DFT results

With PBE, we obtain for PdAg4Cd2In (R-3m) (at 1.5 GPa) an atomic volume of 19 Å^3/atom.
Calculations on the yttrium scandium aluminum oxide Y2ScAlO6 (P4/mmm) with HSE06 yield a computed electronic band gap of 3.9 eV.
Calculations on GaAl2P3 (Cmc21) (Cmc21 order with 33% unlike pairs) with GFN1-xTB (tight binding) yield an atomic volume of 22 Å^3/atom.
With AM05, we obtain for intermetallic ThPdSn (F-43m) an arithmetic mean of the Voigt and Reuss shear moduli of 45.09 GPa, an E_VRH of 118.8 GPa, a single-crystal elastic constant C11 of 186.1 GPa, a single-crystal elastic constant C12 of 69.17 GPa and a single-crystal elastic constant C44 of 37.87 GPa.
With r2SCAN, we obtain for the aluminum antimonide AlSb (Pmmn) ((100) in-plane biaxial strain of -1.6%) (remark: without LO-TO splitting) an ω_max(Γ) of 241 1/cm. Experimentally, unstrained AlSb (F-43m) has a highest zone-centre phonon of 319 cm⁻¹ (infrared reststrahlen reflectivity).
With PBEsol, we obtain for the platinum germanide Pt2Ge (Pnma) a N(E) within ~0.4 eV of EF of 0.256 states/eV per atom.
With PBE, we obtain for Ruddlesden-Popper Sr2TiO4 (I4/mmm) a computed electronic band gap of 1.9 eV. When it is measured, the band gap is 3.52 eV (powder, 295 K, diffuse reflectance).
With rigid-ion Morse (force field), we obtain for beta-quartz GeO2 (P = 6 GPa) an atomic volume of 16 Å^3/atom. In experiments on GeO2 (P42/mnm) at ambient pressure, the volume is 9.26 Å³/atom (diffraction).
Calculations on SnCSi2O8 (C2) with SevenNet-0 (machine-learned potential) yield a wavenumber of the lowest-lying optical phonon at the Brillouin zone centre (negative if imaginary) of 88.73 1/cm.
With PBEsol, we obtain for BiSbTe3 (Cc) an a of 11.22 Å, a length of lattice vector b of 7.815 Å, a c-axis lattice parameter of 7.741 Å, a density of 7.360 g/cc, a ⟨dNN⟩ of 2.937 Å and an interaxial angle β in the conventional cell of 108.4 °.
With SevenNet-0 (machine-learned potential), we obtain for the manganese aluminum gallium carbide Mn6AlGaC2 (P4/mmm) an atomic volume of 11 Å^3/atom.
Calculations on the chromium vanadium telluride CrVTe4 (P2/m) with vdW-DF-cx yield an atomic volume of 26 Å^3/atom.
Calculations on SnPtS4 (C2/m) (+3% uniaxial strain along [001]) with PBE+D3(BJ) yield a me* of 0.57 m0.
With PBE, we obtain for the potassium niobium selenide KNbSe2 (P63/mmc) ((0001) in-plane biaxial strain of -3%) a lattice strain perpendicular to the (0001) planes of 1.445 %.
Calculations on a freestanding sheet of chromium telluride CrTe2 (ε = +1.6% along the shortest lattice translation, zero transverse strain) with r2SCAN yield a magnetic moment of 0.8 Bohr magnetons per atom.
Calculations on intermetallic CaCrZn6Al3 (P63/mmc) with PBE yield a magnetic moment of 0.0 Bohr magnetons per atom.
Calculations on the potassium zinc mercury chloride K4ZnHgCl8 (Pm) with vdW-DF-cx yield a ΔEf of -1.8 eV/atom.
Calculations on Ru2Si5 (P4/mmm) with PBE yield an atomic volume of 15 Å^3/atom.
Calculations on PbSn2SSe2 (P-3m1) ((11-20) in-plane biaxial strain of -2.4%) with optB86b-vdW yield an atomic volume of 26 Å^3/atom.
Calculations on SiGe (R-3m) (cell parameters taken from SiSn) with PBEsol yield an arithmetic mean of the Voigt and Reuss shear moduli of 38.45 GPa, an E_VRH of 70.62 GPa, a single-crystal elastic constant C11 of 73.33 GPa, a single-crystal elastic constant C12 of -5.14 GPa, a single-crystal elastic constant C13 of -7.48 GPa and a single-crystal elastic constant C33 of 75.68 GPa.
Calculations on the niobium tungsten vanadium selenide NbWV2Se8 (P3m1) (P = 6 GPa) with PBE+D3(BJ) yield an a of 3.254 Å, a c-axis lattice parameter of 23.77 Å, a density of 7.701 g/cc, a ⟨dNN⟩ of 2.494 Å and an average distance from the V site to its 6 nearest neighbors of 2.453 Å.
With HSE06, we obtain for TiSiC2 (P3m1) ((11-20)-plane biaxial strain: +1.6%, cell clamped out of plane) a computed minimum direct band gap of 1.722 eV.
With LAK, we obtain for the zirconium tungsten nitride ZrWN2 (P-6m2) (P = 7.5 GPa) an atomic volume of 11 Å^3/atom.
With HSE06@PBE, we obtain for the tin nitride Sn3N4 (P31c) a computed electronic band gap of 1.4 eV. In the lab, Sn3N4 (γ, spinel, Fd-3m) shows a band gap of 1.55 eV.
With r2SCAN, we obtain for a sheet of PbO an E_vac − E_CBM of 1.7 eV.
Calculations on the hafnium tantalum nitride HfTa2N3 (P-3m1) with r2SCAN yield a density of 14.77 g/cc, a ⟨dNN⟩ of 2.215 Å, an a of 3.137 Å, a c-axis lattice parameter of 7.683 Å and an average distance from the Ta site to its 6 nearest neighbors of 2.212 Å.
With SCAN, we obtain for SiSn (Fm-3m) (remark: doubtful: it includes the strain energy of another functional's geometry) a ΔEf of 0.5 eV/atom.
With r2SCAN, we obtain for the sodium iron oxide Na4FeO3 (Cc) a highest spin magnetic moment among all atomic sites of 3.490 μB.
With HSE06@PBE, we obtain for CdZnSeTe (Ima2) a computed electronic band gap of 1.1 eV.
Calculations on a freestanding sheet of ZrAsBr (in-plane εxx = εyy = +2%) with PET-MAD-S 1.6 (machine-learned potential) yield a wavenumber of the lowest-lying optical phonon at the Brillouin zone centre (negative if imaginary) of 89.44 1/cm.
Calculations on Si2HfCN2 (P3m1) with SevenNet-l3i5 (machine-learned potential) yield a ΔEf of -0.4 eV/atom.
Calculations on the rubidium indium zirconium oxide RbInZr2O6 (I-42m) (P = 6 GPa) with PBE yield a relative volume variation of -3.713 %.